RbClF in #139 by PBEsol => average volume per atom 24.2 Å^3/atom
rock-salt vanadium(III) nitride by r2SCAN => average volume per atom 8.6 Å^3/atom [experiment: volume 8.77 Å³/atom (diffraction)]
Fe-Co-Pd compound Fe5Co3Pd2 in #123 by r2SCAN => average volume per atom 12.4 Å^3/atom
cadmium zinc telluride Cd2ZnTe3 in #9 by r2SCAN => average volume per atom 32.8 Å^3/atom
BeCd3HgS5 in P1 by SevenNet-0 (machine-learned potential) => average volume per atom 23.4 Å^3/atom
CoNiAl2 in P4/mmm by r2SCAN (remark: doubtful) => average volume per atom 11.6 Å^3/atom
Zr4ZnIn in C2/m by PET-OMAD-S (machine-learned potential) => average volume per atom 20.7 Å^3/atom
Ti-Ir-Ni-Ga compound Ti3Ir2NiGa3 in #189 by MACE-MPA-0 (machine-learned potential) => average volume per atom 14.7 Å^3/atom
Mg-Hf-Pt compound Mg2HfPt3 in #164 by PBEsol => average volume per atom 16.4 Å^3/atom
TaMoN2 in P-3m1 by r2SCAN => average volume per atom 10.4 Å^3/atom
hexagonal strontium nickelate by PET-MAD-S 1.6 (machine-learned potential) => average volume per atom 11.9 Å^3/atom
Ba3Be3AsP2H3 in #146 by SevenNet-l3i5 (machine-learned potential) => average volume per atom 18.2 Å^3/atom
Fe-Al-Cd compound FeAl5Cd in #40 by PBEsol => average volume per atom 15.6 Å^3/atom
ErS in Fm-3m by MACE-MPA-0 (machine-learned potential) (remark: not the ground state) => average volume per atom 20.4 Å^3/atom [experiment: volume 20.15 Å³/atom (diffraction)]
rutile-type ruthenia by LDA => average volume per atom 10.1 Å^3/atom [experiment: volume 10.46 Å³/atom (diffraction)]
Rh-Pt compound Rh2Pt in #139 by PET-OMAD-S (machine-learned potential) => average volume per atom 14.0 Å^3/atom